DFT results

Compound & Space group & expt. & Functional & Result \\
\hline
Br1 Cl5 Gd3 & P-3m1, #164 & - & r²SCAN+rVV10 & net magnetization 2.7 μ_B/atom \\
Fe2VO3F3 & P1 & - & r²SCAN+U & net magnetization 0.0 μ_B/atom \\
Ge1 Li2 Mg2 O5 & P2$_{1}$, #4 & - & DFT-PBEsol & enthalpy of formation -2.3 eV per atom \\
Cs2 F6 Pb1 Zn1 & Fm-3m, #225 & - & an optimally tuned hybrid (PBE-based) & tuned fraction of short-range exact exchange 38.4 %; spread of the Wannier function used for tuning 1.03 Å² \\
F4 Li1 Yb1 & I4$_{1}$/a, #88 & - & hybrid DFT (HSE06) & computed electronic band gap 6.7 eV \\
F3 K1 Li2 & Cmc2$_{1}$, #36 & - & DFT (r2SCAN) & computed electronic band gap 7.7 eV \\
CsCrCl3 & Pm-3m & CsCrCl3 (P63mc): volume = 28.38 Å³/atom (diffraction) & r²SCAN+rVV10 & V/N 25 A^3/atom \\
CuTiF6 & P-1 & - & DFT-PBE & net magnetization 0.0 μ_B/atom \\
chalcopyrite CuInTe$_{2}$ & - & - & r²SCAN+rVV10 & net magnetization 0.0 μ_B/atom \\
Ag1 Cl8 Na4 V1 & Cmmm, #65 & - & r²SCAN+rVV10 & ρ 2.68 g/cm^3; decomposition energy (negative if stable) 7 meV atom⁻¹; cohesive energy E$_{c}$ 3.45 eV per atom \\
Ho4 Mg1 S7 & Cm, #8 & - & hybrid DFT (HSE06) & ρ 5.81 g/cm^3; decomposition energy (negative if stable) 32 meV atom⁻¹ \\
In6 Rh1 & Pmn2$_{1}$, #31 & - & DFT (r2SCAN) & ρ 7.76 g/cm^3; decomposition energy (negative if stable) 8 meV atom⁻¹; cohesive energy E$_{c}$ 3.05 eV per atom; electronic density of states at the Fermi level N(E$_{F}$) 0.35 per eV per atom \\